Nb1 O6 Sb1 Sr2 [Pmm2, No. 25] was studied in TPSS, where its calculated band gap equals 0.57 eV.
Within PBE0@PBE, a 2D sheet of In1 Se1 is found to have a calculated band gap of 2.71 eV.
Experiment gives BaZrO3 (Pm-3m) an electronic permittivity of 4. cubic BaZrO3 (started as Pm-3m) was studied in GGA-PBE, where its frequency of the lowest Γ-point optical mode (negative values denote imaginary frequencies) equals 98.21 cm^-1, its average high-frequency dielectric constant equals 4.877, its long-wavelength index of refraction (isotropic average) equals 2.208 and its Δn (n_e − n_o) equals 0.000.
Within BLYP, I2 La1 N2 Pd3 [Cc, No. 9] is found to have a volume per atom of 26.5 Å³/atom.
Al2 B3 Ga1 N6 [Amm2, No. 38] was studied in PBE+D3(BJ), where its volume per atom equals 11.4 Å³/atom.
1T-PtSe2 [P-3m1] (+0.5% biaxial strain in the (0001) plane) was studied in PBE+D3(BJ), where its electronic density of states near the Fermi level (within about 0.2 eV) equals 0.245 states/eV per atom and its average v_F equals 4.839 10⁵ m/s.
O8 Si1 Sn3 [Cmmm, No. 65] (at 10 GPa) was studied in GGA-PBE, where its length of lattice vector a equals 6.476 angstrom, its b-axis lattice constant equals 6.487 angstrom, its c lattice constant equals 6.160 angstrom, its calculated density equals 6.574 g/cm^3, its ⟨d_NN⟩ equals 1.900 angstrom and its shortest Sn nearest-neighbour distance equals 1.993 angstrom.
Within SevenNet-0 (machine-learned potential), PbZn4S5 [R3m] (remark: without LO-TO splitting) is found to have a highest Γ-point phonon frequency of 314 cm^-1.
Experiment gives Pt (Fm-3m) a volume of 15.08 Å³/atom (diffraction). Pt [Fm-3m] was studied in r²SCAN, where its volume per atom equals 15.3 Å³/atom.
In2PAs [P-4m2] (+1% biaxial strain in the (110) plane) was studied in GFN1-xTB (tight binding), where its volume per atom equals 27.4 Å³/atom.
Within r²SCAN, Cd4HgSe2Te3 [Imm2] (+0.5% biaxial strain in the (100) plane) is found to have an elastic strain energy of 0.339 meV atom⁻¹ and an average in-plane stress (tensile positive) of 0.344 GPa.
Within MS2, a sheet of TiGeS2Se2 is found to have a calculated band gap of 0.00 eV.
Within GGA-PBEsol, Au2 Ge1 [P63/mmc, No. 194] (on the lattice of Au2In) is found to have an electronic density of states near the Fermi level (within about 0.2 eV) of 0.307 states/eV per atom.
Within DFT-LDA, Mg1 O5 Zn4 [R-3m, No. 166] is found to have an electron effective mass of 0.22 m₀.
Within PBEsol+U, a 2D sheet of Ni1 O6 V2 is found to have a magnetic moment of 0.22 μB per atom.
F1 Mo1 [Fm-3m, No. 225] (at 10 GPa) was studied in vdW-DF-cx, where its electronic density of states near the Fermi level (within about 0.2 eV) equals 1.473 states/eV per atom and its average v_F equals 3.572 10⁵ m/s.
As measured, unstrained CdS (P63mc) has a hole mass of 0.8 m_e (300 K). Within GGA-PBE, zinc-blende CdS (-3% biaxial strain in the (111) plane) is found to have a hole effective mass m_h* harmonically averaged over directions of 0.297 m₀, an elastic strain energy of 14.15 meV atom⁻¹ and an average in-plane stress (tensile positive) of -2.881 GPa.
Within DFT-LDA, FeAg [R-3m] (+0.8% biaxial strain in the (10-10) plane) is found to have an electronic density of states near the Fermi level (within about 0.2 eV) of 0.998 states/eV per atom, an average v_F of 3.646 10⁵ m/s, a spin polarisation in the vicinity of the Fermi level of -68.35 % and a maximum site-projected spin moment of 2.751 μB.
TaWN2 [P3m1] was studied in GGA-PBEsol, where its length of lattice vector a equals 3.029 angstrom, its c lattice constant equals 6.169 angstrom, its calculated density equals 13.31 g/cm^3 and its ⟨d_NN⟩ equals 1.965 angstrom.
L21 Co2FeSi was studied in GGA-PBE, where its frequency of the lowest Γ-point optical mode (negative values denote imaginary frequencies) equals 232.7 cm^-1.
AgLi3H8N4 [I-4] (+3% biaxial strain in the (001) plane, other dimensions held) was studied in revPBE, where its hole effective mass m_h* harmonically averaged over directions equals 2.767 m₀.
Within PBE0@PBE, Cd2 S3 Se1 Zn2 [P3m1, No. 156] is found to have a calculated minimum vertical band gap of 2.948 eV.
Within HSE06@PBE, Al2 La1 O6 Y1 [P-3m1, No. 164] is found to have a calculated minimum vertical band gap of 5.434 eV.
C1 O2 [P6222, No. 180] was studied in r²SCAN, where its formation energy equals -0.65 eV/atom.
Within GGA-PBE, Al1 Ga2 In1 Sb4 [Cm, No. 8] (remark: without LO-TO splitting) is found to have a highest Γ-point phonon frequency of 301 cm^-1.
S1 Se1 [P1, No. 1] (P1 order with 67% unlike pairs) was studied in PBE+D3(BJ), where its volume per atom equals 23.4 Å³/atom.
A 2D sheet of S2 Sn1 was studied in GGA-PBEsol, where its hole effective mass m_h* harmonically averaged over directions equals 0.447 m₀.
Within MS2, C2 Nb1 V1 [Fd-3m, No. 227] is found to have a calculated band gap of 0.00 eV.
Within GGA-PBE, Ge1 Si1 [Cm, No. 8] is found to have a volume per atom of 22.0 Å³/atom.
hcp Re [P63/mmc] (+1% biaxial strain in the (11-20) plane) was studied in DFT-LDA (remark: doubtful), where its average v_F equals 5.053 10⁵ m/s.
In experiments on unstrained Ta3AlC2 (P63/mmc), the volume is 13.32 Å³/atom (293 K, diffraction). Within r²SCAN, Ta3AlC2 [P63/mmc] (+1.2% biaxial strain in the (10-10) plane) is found to have a volume per atom of 13.4 Å³/atom.
TaAs [P-6m2] (+3% biaxial strain in the (0001) plane) was studied in optB88-vdW, where its volume per atom equals 18.5 Å³/atom.